{"compound": "HfS", "space_group": "I41md, No. 109", "method": "BEEF-vdW", "volume per atom [Å³ per atom]": 17}
{"compound": "C40 CrSi2", "method": "PBEsol", "volume per atom [Å³ per atom]": 12, "lab value": "volume 12.02 Å³/atom (diffraction)"}
{"compound": "AgZnVS4", "space_group": "I-4, No. 82", "method": "PBEsol+U", "electron band mass [m0]": 0.53}
{"compound": "K3AuSeS", "space_group": "R3c, No. 161", "method": "PBEsol", "electron band mass [m0]": 0.45}
{"compound": "Mg3AlGaSe6", "space_group": "R3m, No. 160", "system": "uniaxial [1-100] strain of +3%", "method": "r2SCAN+D3(BJ)", "strain energy per atom [meV per atom]": 3.427, "uniaxial stress (+ tensile, − compressive) [GPa]": 1.507}
{"compound": "HfTi4VN6", "space_group": "P4/mmm, No. 123", "method": "r2SCAN", "near-Fermi-level density of states (DOS, window half-width ≈ 0.4 eV) [states/eV per atom]": 0.506}
{"compound": "BaScAu2Ga2", "space_group": "P-3m1", "method": "HISS", "near-Fermi-level density of states (DOS, window half-width ≈ 0.2 eV) [states/eV per atom]": 0.376, "polycrystalline shear modulus in the Voigt-Reuss-Hill approximation [GPa]": 33.93, "modulus of elasticity (Hill average) [GPa]": 87.79, "elastic tensor component C11 [GPa]": 157.3, "elastic tensor component C12 [GPa]": 71.00, "elastic tensor component C13 [GPa]": 23.75}
{"compound": "Ti5VAu2", "space_group": "P-4m2, No. 115", "method": "r2SCAN", "phonon-limited in-plane resistivity ρ_ab at 300 K [μΩ cm]": 33.25, "ρ_ph(300 K) along c [μΩ cm]": 54.01, "λ": 0.315, "electronic mean free path ℓ at 300 K [nm]": 4.670}